{"formula": "LaBiAl2O6", "sg": "R32", "case": "-1% biaxial strain in the (0001) plane", "xc": "PBEsol", "cell volume per atom [Å³/atom]": 11}
{"formula": "GaB2As2P", "sg": "Amm2, no. 38", "xc": "r2SCAN+rVV10", "cell volume per atom [Å³/atom]": 20}
{"formula": "ordered Ga0.625Al0.375Se", "sg": "P3m1, no. 156", "xc": "MACE-MPA-0+D3(BJ) (machine-learned potential)", "cell volume per atom [Å³/atom]": 25}
{"formula": "Pb2HfSnO6", "sg": "P4/m, no. 83", "case": "(001) biaxial strain, ε = -2.25%", "xc": "PBEsol", "cell volume per atom [Å³/atom]": 13}
{"formula": "GeSi3C3Sn", "sg": "P3m1, no. 156", "case": "(0001) biaxial strain, ε = -1.5%", "xc": "PET-OMAD-S (machine-learned potential)", "cell volume per atom [Å³/atom]": 14}
{"formula": "PtNiAl2", "sg": "P21", "xc": "PBEsol", "cell volume per atom [Å³/atom]": 13}
{"formula": "TiWO5", "sg": "Pmn21", "case": "+1.5% biaxial strain in the (100) plane", "xc": "PBE", "cell volume per atom [Å³/atom]": 14}
{"formula": "InTe", "sg": "P6_3/mmc, no. 194", "xc": "r2SCAN", "cell volume per atom [Å³/atom]": 31, "observed": "InTe (Fm-3m): volume 29.22 Å³/atom (diffraction)"}